crystal & space group & case & functional & result & experiment \\
\hline
orthorhombic ordered Ga0.75Al0.25As & Pmm2 & -1% (100) biaxial strain & PBEsol & a 4.034 angstrom; unit cell dimension b 7.944 angstrom; length of lattice vector c 5.599 angstrom; theoretical density 4.959 g/cc; average distance from each atom to its closest neighbor 2.436 angstrom; shortest Ga–neighbor distance in the first coordination shell 2.434 angstrom & - \\
cubic Ag1 Ni4 Zr1 & F-43m & - & SevenNet-l3i5 (machine-learned potential) & volume per atom 13.3 Å^3/atom & - \\
beta-Si3N4 & P63/m & at 5 GPa & PBEsol & softest optical mode frequency at q = 0 (negative if unstable) 169.8 cm⁻¹; orientationally averaged electronic relative permittivity εr,∞ 4.280 & Si3N4 (P63/m) at ambient pressure: electronic permittivity = 4 \\
wurtzite gallium nitride & P6_3mc & (0001)-plane biaxial strain: +1%, cell clamped out of plane & PBEsol+D3(BJ) & energy difference ΔE with respect to the unstrained lattice 3.201 meV atom⁻¹; average in-plane stress (σxx + σyy)/2 (tensile > 0) 4.492 GPa & - \\
Pb5S3Te2 & R-3m & +1.6% biaxial strain in the (0001) plane & r2SCAN & theoretical direct gap Eg,dir 0.784 eV & - \\
Ca3VO4 & Pm-3m & - & PBEsol & E_form -2.62 eV/atom & - \\
rock-salt GeSe & Fm-3m & - & CHGNet 0.3.0 (machine-learned potential) & K0 44 GPa & GeSe (Pnma): bulk modulus = 37.9 GPa \\
GaSc4N5 & R-3m & - & PET-OMAD-S (machine-learned potential) & Voigt–Reuss–Hill shear modulus 119.9 GPa; E_VRH 298.1 GPa; C11 390.7 GPa; C12 105.6 GPa; C13 86.15 GPa; C33 401.5 GPa & - \\